W2AuAl5 [P4/mmm], under an applied pressure of 15 GPa
functional: PBEsol
density of states within about 0.2 eV of the Fermi level: 0.189 states/eV per atom

BiAlO3 [R3m], +0.5% biaxial strain in the (0001) plane
functional: PBEsol
lattice constant a: 5.382 Å
lattice constant c: 6.693 Å
density: 8.425 g/cm³
mean distance to the nearest neighbour: 1.948 Å
shortest distance from Bi to its first shell of neighbours: 2.271 Å
longest distance from Bi to its first shell of neighbours: 2.271 Å
experiment: unstrained BiAlO3 (perovskite, R3c): density = 8.201 g/cm³ (from unit-cell volume)

Ga2BiSb3Te9, freestanding sheet
functional: HSE06
remark: doubtful: the step to a band edge, which was taken from another method's bands, may not hold here
electron affinity: 4.64 eV

Cr3S4-type Co3Se4
functional: r2SCAN
density of states within about 0.2 eV of the Fermi level: 0.487 states/eV per atom
spin polarisation near the Fermi level: -8.97 %
largest spin moment on one atom: 1.200 μB

Hg3SeTe2 [P3m1], in the Cd3SeTe2 lattice
functional: LDA
lowest optical phonon at the zone centre (negative if imaginary): 16.95 cm⁻¹

FeGa2P3O12 [C2]
functional: PBE+U
lattice constant a: 8.866 Å
lattice constant b: 5.014 Å
lattice constant c: 11.35 Å
β of the conventional cell: 90.60 °

CaF2-type CoSi2, uniaxial [111] strain of +0.5%
functional: LDA
remark: without LO-TO splitting
highest zone-center phonon frequency: 353 cm-1

Cu4InGa3O8 [P-3m1]
functional: optB88-vdW
remark: doubtful
hole mass (harmonic mean over directions): 1.792 m_e

CoPd2NiGe4 [Pm]
functional: r2SCAN+rVV10
remark: doubtful: it includes the strain energy of another functional's geometry
formation energy: -0.29 eV/atom

W2Mo2S5Te3 [Cm], biaxial ε∥ = +1.5%, (010) plane
functional: PBE+D3(BJ)
remark: doubtful
mean electron effective mass: 0.68 m_e

CdNiSe2 [R3m], biaxial ε∥ = +1.6%, (0001) plane
functional: PBE
strain normal to the (0001) plane: -1.276 %

RuCoSi2 [P4/mmm], at 9 GPa
functional: PW91
calculated band gap: 0.00 eV

zircon-type ScPO4 [I41/amd], -1% biaxial strain in the (001) plane
functional: MACE-MPA-0 (machine-learned potential)
volume: 10.8 Å³/atom
experiment: unstrained ScPO4 (I41/amd): volume = 10.43 Å³/atom (diffraction)

CdHgSSe [P3m1], -1% biaxial strain in the (0001) plane
functional: PET-OMAD-S (machine-learned potential)
lowest optical phonon at the zone centre (negative if imaginary): 25.28 cm⁻¹

B3 AlP, biaxial ε∥ = +1.2%, (110) plane
functional: HSE06
calculated smallest direct gap: 3.730 eV
experiment: unstrained AlP (zincblende, F-43m): smallest direct gap = 3.63 eV (4 K, optical)

Cr2OSI2 [Pmm2], under an applied pressure of 1 GPa
functional: r2SCAN+rVV10
volume: 22.5 Å³/atom